Simulation summary

Task: estimate the EAM (force field) result for Ti4Al3 (#191) (+1.5% shear strain between [1-100] and [0001]) (remark: doubtful: it relaxed to a cell whose proportions differ from the given one's by over 8%; without LO-TO splitting).
Answer: maximum zone-center phonon frequency (no LO-TO splitting) 410 1/cm

Q: What does HISS give for WMoSe4 (#8)?
A: The calculated electronic band gap is 1.6 eV.
When Mo0.5W0.5Se2 (monolayer, P63/mmc) is measured, the optical gap is 1.57 eV (monolayer, 300 K, photoluminescence).

Q: What does revTPSS give for SnGe6Si (#156) (at 1.5 GPa)?
A: The calculated electronic band gap is 0.0 eV.

Q: What does r2SCAN give for Hf2ZrN2 (C2/m)?
A: The a is 5.597 angstrom, the b-axis lattice constant is 3.230 angstrom, the lattice constant c is 8.005 angstrom, the density is 11.24 g/cm³, the avg. NN distance rNN is 2.273 angstrom and the average distance from Zr to its 6 nearest neighbors is 2.291 angstrom.

Q: What does PET-OMAD-S (machine-learned potential) give for TaNb3Au2 (#38)?
A: The lowest q = 0 optical phonon frequency ν_opt (minus sign if imaginary) is 67.87 1/cm.

Q: What does HSE06 give for YAgZn (#187) (on the lattice of YAgAl)?
A: The calculated electronic band gap is 0.0 eV.

Q: What does HSE06 give for TiRhAs (F-43m)?
A: The heat of formation is -1.2 eV atom⁻¹.

Q: What does r2SCAN give for AlGaSe5 (I-4) (at 0.5 GPa)?
A: The V/N is 25 Å^3/atom.

Q: What does AM05 give for K2NiF4-type Rb2ZnF4 (remark: without LO-TO splitting)?
A: The maximum zone-center phonon frequency (no LO-TO splitting) is 349 1/cm.

Task: estimate the r2SCAN result for InGa4P5 (#160) (+2% uniaxial strain along [0001], other dimensions held).
Answer: avg. NN distance rNN 2.400 angstrom, shortest Ga–neighbor distance in the first coordination shell 2.378 angstrom and maximum distance from Ga to its first-shell neighbors 2.398 angstrom

Task: estimate the OFR2 result for Ti3Nb3Ir2 (#25) (remark: doubtful: it includes the strain energy of another functional's geometry).
Answer: heat of formation -0.5 eV atom⁻¹

Q: What does HISS give for CsNa2ScCl6 (#146)?
A: The calculated minimum vertical band gap is 6.546 eV, the G_VRH is 6.54 GPa, the polycrystalline Young's modulus (Hill) is 17.18 GPa, the C11 is 24.48 GPa, the C12 is 11.13 GPa and the C13 is 9.67 GPa.

Q: What does MACE-MPA-0 (machine-learned potential) give for TiHf2Nb3C3 (R3)?
A: The lowest q = 0 optical phonon frequency ν_opt (minus sign if imaginary) is 104.6 1/cm.

Task: estimate the HSE12s result for Be2Si2PSb3 (C2) (on the lattice of Be2Si2PAs3).
Answer: calculated minimum vertical band gap 0.748 eV

Task: estimate the PBEsol result for Pb2SnSTe2 (P3m1) (remark: doubtful: the gap is so narrow that the bands may be inverted).
Answer: CBM effective mass 0.11 m₀

Task: estimate the HSE06 result for Au2POF5 (#44) (on the lattice of Ag2POF5).
Answer: calculated minimum vertical band gap 2.478 eV

Task: estimate the PBEsol result for Ni3PdC (#221).
Answer: lowest q = 0 optical phonon frequency ν_opt (minus sign if imaginary) -96.53 1/cm

Q: What does rev-vdW-DF2 give for BSe (R-3m) (-2% biaxial strain in the (0001) plane)?
A: The V/N is 16 Å^3/atom.

Q: What does PET-OMat-S (machine-learned potential) give for ScHfZr3 (Cm) (+0.8% biaxial strain in the (001) plane)?
A: The V/N is 23 Å^3/atom.

Task: estimate the PBE0 result for marcasite-type RuAs2 (#58) (+3% uniaxial strain along [001], other dimensions held) (remark: doubtful: the k-points may have missed a band edge, or a crossing of bands).
Answer: calculated electronic band gap 1.8 eV
Experimentally, unstrained RuAs2 (Pnnm) has a band gap of 0.8 eV (powder, 300 K, optical reflectance).

Q: What does MN12-SX give for GaAl2SbAs2 (#44)?
A: The calculated electronic band gap is 1.7 eV.

Q: What does PBEsol give for Ga3AlSb4 (#8) (remark: without LO-TO splitting)?
A: The maximum zone-center phonon frequency (no LO-TO splitting) is 322 1/cm.

Task: estimate the PBEsol result for SnSe2 (I-42d) (-3% uniaxial strain along [110]) (remark: doubtful: it relaxed to a cell whose proportions differ from the given one's by over 8%; without LO-TO splitting).
Answer: maximum zone-center phonon frequency (no LO-TO splitting) 237 1/cm

Task: estimate the WC result for HfTi3O8 (#21).
Answer: calculated minimum vertical band gap 2.223 eV